Within DFT-PBE, Mn₄Co₈Ga₃Ge (R3̄m, rhombohedral) is found to have a volume per atom of 11.7 Å^3/atom. Within DFT (LDA), Ga4AlIn3Sb8 (R3m) is found to have a unit-cell parameter a of 8.777 Å, a c lattice constant of 21.57 Å, a D_calc of 5.624 g cm⁻³ and an average nearest-neighbor distance of 2.655 Å. BaLiAgGeSe₄ (I4̄, tetragonal) (+2% uniaxial strain parallel to [001]) was studied in WC, where its volume per atom equals 26.1 Å^3/atom. Within MACE-MPA-0 (machine-learned potential), Rh2O3(III)-type In₂O₃ (+0.75% shear, axes [100] and [001]) is found to have an E_strain of 0.161 meV/atom and a tangential stress of 0.529 GPa. Within MACE-MPA-0 (machine-learned potential), Ru₂GeSi (Pmn2₁, orthorhombic) (-1% (001) biaxial strain) is found to have a volume per atom of 14.2 Å^3/atom. Ba10As5ClBr4 (R-3m) was studied in DFT-PBEsol, where its volume per atom equals 37.2 Å^3/atom. Within HSE03, BaTiO₃ (Amm2, orthorhombic) (+0.5% (001) biaxial strain) is found to have a theoretical electronic band gap of 3.51 eV. Measurements on BaTiO3 (P4mm) find a band gap of 3.3 eV (n-type). Bi₃MnNbO₉ (P2₁, monoclinic) was studied in PBE+U, where its magnetic moment per atom equals 0.21 μB/atom. Within DFT-PBE, KLaTi₂O₆ (Fm3̄m, cubic) is found to have a volume per atom of 12.2 Å^3/atom. GeSi₅ (C2/m, monoclinic) (+2% uniaxial strain parallel to [010]) was studied in DFT-PBEsol, where its volume per atom equals 20.8 Å^3/atom. In₄Al₂As₃Sb₃ (P3m1, trigonal) (-0.8% uniaxial strain parallel to [112̄0]) was studied in DFT-PBEsol, where its unit-cell parameter a equals 4.380 Å, its c lattice constant equals 21.44 Å, its D_calc equals 5.172 g cm⁻³, its average nearest-neighbor distance equals 2.628 Å, its shortest Sb–X distance (X in the first shell) equals 2.662 Å and its maximum distance from Sb to its first-shell neighbors equals 2.832 Å. Within DFT-r2SCAN, Fe₄STe₃ (Pmm2, orthorhombic) is found to have a density of states N(E) averaged over approximately E_F ± 0.2 eV of 0.624 states/eV per atom, a spin polarisation of the electronic states near the Fermi level of 24.04 % and a largest local spin magnetic moment μ_spin of 2.572 μ_B. Within DFT-PBEsol, WGeSi (P4/mmm) is found to have a volume per atom of 14.2 Å^3/atom. Within DFT-r2SCAN, MnOsCoNi₅ (Pmm2, orthorhombic) is found to have a density of states N(E) averaged over approximately E_F ± 0.2 eV of 0.686 states/eV per atom, a spin polarisation of the electronic states near the Fermi level of 6.80 % and a largest local spin magnetic moment μ_spin of 3.632 μ_B. Cu₂GaAlTe₄ (I4̄, tetragonal) (+2.4% uniaxial strain parallel to [100]) was studied in DFT-PBE, where its theoretical minimum vertical band gap equals 0.471 eV. Experimentally, Cu2GaAlTe4 (alloy, I-42d) has a band gap of 1.45 eV (nanostructure). GaB₇N₈ (Imm2, orthorhombic) was studied in r²SCAN+D3(BJ), where its maximum distance from Ga to its first-shell neighbors equals 1.656 Å. Within DFT-PBE, SrMn2O4 (C2/c) (remark: without LO-TO splitting) is found to have a top zone-centre optical mode of 664 cm-1. Within DFT-PBE, BaSrZr₂O₆ (Cmmm, orthorhombic) is found to have a D_calc of 5.685 g cm⁻³, an average nearest-neighbor distance of 2.238 Å, a unit-cell parameter a of 8.322 Å, a cell parameter along the b axis of 8.376 Å, a c lattice constant of 4.219 Å and an average Zr-site bond length (6 nearest neighbors) of 2.110 Å. Pt₄B₃ (C2/c, monoclinic) (in the unit cell of Ni₄B₃) was studied in DFT-r2SCAN, where its density of states N(E) averaged over approximately E_F ± 0.4 eV equals 0.206 states/eV per atom. In₃GaN₄ (P3m1, trigonal) was studied in PBEsol+D3(BJ), where its volume per atom equals 14.2 Å^3/atom. Within DFT-PBEsol, Li₃N (P6/mmm, hexagonal) is found to have a unit-cell parameter a of 3.609 Å, a c lattice constant of 3.849 Å, a D_calc of 1.332 g cm⁻³, an average nearest-neighbor distance of 2.004 Å, a shortest Li–X distance (X in the first shell) of 1.925 Å and a maximum distance from Li to its first-shell neighbors of 2.084 Å. In the lab, Li3N (P6/mmm) shows a = 3.648, c = 3.875 Å (α) and a density of 1.27 g/cm³ (hexagonal, 298 K). Within DFT (LDA), Ruddlesden-Popper Sr₂TiO₄ (+2% [100] uniaxial strain, lateral dimensions fixed) is found to have an E_strain of 4.235 meV/atom and a longitudinal stress in uniaxial tension (+) or compression (−) of 5.331 GPa. Li₄Tl₂CSe (R3̄m, rhombohedral) was studied in rev-vdW-DF2, where its density of states N(E) averaged over approximately E_F ± 0.2 eV equals 0.255 states/eV per atom. β-LiAl (Fd3̄m, cubic) (external pressure of 5 GPa) was studied in DFT-PBE, where its density of states N(E) averaged over approximately E_F ± 0.2 eV equals 0.165 states/eV per atom and its ⟨v_F⟩ equals 5.357 10⁵ m/s.